DFT results

Crystal; Symmetry; System; Functional; Calculated band gap [eV]; measured
SeAsPO6F2; P3; -; RS-DDH; 5.3; -
cubic Mn4Rh4Bi3Sb; P-43m; -; HSE; 0.0; -
27R-silicon carbide; R3m; +1% uniaxial strain along [0001]; HSE; 2.9; unstrained SiC (6H, P63mc): band gap = 3.0 eV (300 K)
CoCuCrS4; P222; -; PBEsol+DMFT; 0.0; -
zinc-blende magnesium telluride; -; +1% uniaxial strain along [001]; LAK; 3.2; unstrained MgTe (F-43m): band gap = 3.67 eV (2 K)
half-Heusler MgPtSb; F-43m; -0.5% biaxial strain in the (110) plane; r²SCAN; 0.0; -
monoclinic Al2SSe2; Cc; -; optB88-vdW; 2.6; -
LaScCu2O2Te2; P4mm; on the lattice of LuScCu2O2Te2; HSE; 1.3; -
orthorhombic Hf2PtPd; Cmmm; on the lattice of Ti2PtPd; vdW-DF-cx; 0.0; -
tetragonal AlB4N5; I-4m2; +1% uniaxial strain along [110]; GW (G0W0 from r2SCAN); 4.8; -
InAlS3; R3c; -; GGA-PBEsol; 1.6; -
tetragonal MgLa3Y2; P4/mmm; +1.5% uniaxial strain along [110], other dimensions held; optB88-vdW; 0.0; -
trigonal AlSiP; P3m1; -4.5% biaxial strain in the (0001) plane; rSCAN; 0.6; -
Ti6SeO5; P-62m; -2% biaxial strain in the (10-10) plane; HSE; 0.0; -
rhombohedral Mg3Ga2O6; R3m; -2.4% biaxial strain in the (0001) plane, other dimensions held; GW (G0W0 from HSE06); 5.6; -
tetragonal ordered MgSe0.25Te0.75; I-42m; -0.8% biaxial strain in the (001) plane; r²SCAN; 2.9; -